First-principles data

formula & symmetry & case & method & volume per atom [Å^3/atom] & experiment \\
\hline
aluminum tantalate & Pc & - & PBEsol & 9.7 & AlTaO4 (C2/m): volume = 11.73 Å³/atom (diffraction) \\
In$_5$CuS$_4$Se$_4$ & Cmm2 & -3% uniaxial strain along [010] & r²SCAN & 26.1 & - \\
MoTiHf$_2$Si$_4$ & Pmmm & at 6 GPa & PBE & 15.4 & - \\
hcp Ag & P63/mmc & - & SCAN & 17.1 & volume = 17.81 Å³/atom (diffraction) \\
K4Cd2CS2 & P4/mmm & at 1 GPa & revPBE & 28.1 & - \\
Al$_3$MgB$_8$ & Pmmm & - & r²SCAN & 8.6 & - \\
ZnPbSSe & P3m1 & at 4 GPa & PET-OMat-S (machine-learned potential) & 26.6 & - \\
Al$_3$CuPtIr & P4mm & - & PBE & 14.0 & - \\
Sn$_3$CaSe$_2$S$_2$ & P4/mmm & -2% biaxial strain in the (001) plane & PBEsol & 24.0 & - \\
CdKSb & P4/nmm & +0.75% uniaxial strain along [110] & r²SCAN+SOC & 32.3 & - \\
In$_3$Pd$_2$ & P-3m1 & - & PET-OMat-S (machine-learned potential) & 20.8 & - \\
Ta2Nb2CN3 & P4/mmm & at 6 GPa & PBE & 10.7 & - \\
BAlN2 & C2 & - & SevenNet-0 (machine-learned potential) & 9.2 & - \\
ZnCdSe$_2$ & Cm & - & PET-OMat-S (machine-learned potential) & 26.7 & - \\
Co5Zn8 & I-43m & - & PBE & 12.8 & - \\
Rb$_3$CsI$_2$Br$_2$ & I4/mmm & - & PBE & 50.6 & - \\
Ta$_2$AgLiO$_6$ & R3 & -1% biaxial strain in the (0001) plane & MACE-MPA-0 (machine-learned potential) & 11.8 & - \\
VTaSe$_5$ & I4mm & - & PBE & 37.6 & - \\
NaK$_2$AsCl$_6$ & Fm-3m & at 1 GPa & PBE & 27.1 & - \\
IrTaS$_4$ & Pmn2$_1$ & +1.6% biaxial strain in the (001) plane & PBE+D3(BJ) & 19.0 & - \\
Sc2CS & P3m1 & - & PBE & 20.0 & - \\
MoTaS$_2$Se$_2$ & P3m1 & +1.5% biaxial strain in the (0001) plane & PBE+D3(BJ) & 19.8 & - \\
ReMoO6 & P6/mmm & +1% biaxial strain in the (10-10) plane & PET-MAD-S 1.6 (machine-learned potential) & 14.9 & - \\
mercury telluride & F-43m & - & SCAN & 34.2 & volume = 33.50 Å³/atom (diffraction) \\
NiAgCu2 & P-3m1 & - & PET-OMat-S (machine-learned potential) & 13.1 & - \\
beta-Sb2Te3 & C2/m & at 2 GPa & PET-OMat-S+D3(BJ) (machine-learned potential) & 29.2 & Sb2Te3 (R-3m) at ambient pressure: volume = 31.97 Å³/atom (302 K, diffraction) \\
Nb$_3$TaC$_4$ & R-3m & - & r²SCAN & 11.2 & - \\
vanadium pentoxide & Cmcm & - & rev-vdW-DF2 & 14.5 & V2O5 (Pmmn): volume = 12.80 Å³/atom (292 K, diffraction) \\
HfSi & Cmmm & - & LDA & 16.6 & HfSi (Pnma): volume = 16.97 Å³/atom (diffraction) \\
aluminum monoxycarbide & P-6m2 & - & AM05 & 10.5 & - \\
BiCl3 & Pm-3m & - & PET-MAD-S 1.6 (machine-learned potential) & 39.4 & BiCl3 (Pna21): volume = 27.58 Å³/atom (diffraction) \\
Mo$_2$VCsO$_8$ & P-3m1 & - & PW91 & 19.6 & volume = 18.45 Å³/atom (diffraction) \\